| crystal | space group | system | functional | remark | result | expt. |
|---|---|---|---|---|---|---|
| TiSiO4 | R-3m | - | GGA-PBE | - | volume 21 Å³ per atom | - |
| CaZn₃O₄ | Pm | - | rigid-ion Morse (force field) | - | shear modulus (Hill average) 19.02 GPa; Young's modulus (Hill average) 54.18 GPa | - |
| PbSn₄Te₅ | I4/mmm | - | r²SCAN | - | formation energy -0.3 eV per atom | - |
| CsPt₂Se₃ | R3̄m | (0001) biaxial strain, ε = -0.5% | GGA-PBE | - | hole mass (harmonic mean over directions) 1.263 m_e | - |
| In₃Ge₂ | R3̄m | - | r²SCAN+rVV10 | doubtful: it includes the strain energy of another functional's geometry | formation energy 0.3 eV per atom | - |
| polar orthorhombic hafnium oxide | Pca2₁ | -0.8% uniaxial deformation along [010] | GGA-PBEsol | - | hole mass (harmonic mean over directions) 2.018 m_e; energy relative to the unstrained cell 0.767 meV/atom; uniaxial stress, positive in tension -2.593 GPa | - |
| InAl3O6 | Cm | - | GGA-PBE | - | volume 11 Å³ per atom | - |
| Sn₂GeS₃ | P3̄m1 | - | AM05 | - | bulk modulus 62 GPa | - |
| Al₄TeSeP₂ | Fmm2 | - | GGA-PBEsol | - | lattice constant a 6.232 Å; lattice constant b 9.514 Å; lattice constant c 11.21 Å; density 3.762 g/cm³; mean distance to the nearest neighbour 2.467 Å; shortest distance from Al to its first shell of neighbours 2.369 Å | - |
| CdMg2ZnTe4 | Cm | - | r²SCAN | - | volume 33 Å³ per atom | - |
| SnSi₆C₇ | R3m | uniaxially strained by +3% along [11̄00], zero transverse strain | GGA-PBEsol | - | energy relative to the unstrained cell 12.97 meV/atom; uniaxial stress, positive in tension 12.31 GPa | - |
| GaAlO₃ | R32 | R32 ordering, 12% unlike pairs | HSE06@PBE | - | theoretical band gap 5.8 eV | GaAlO3 (alloy, R-3c): band gap 6.45 eV (film, XPS energy-loss onset) |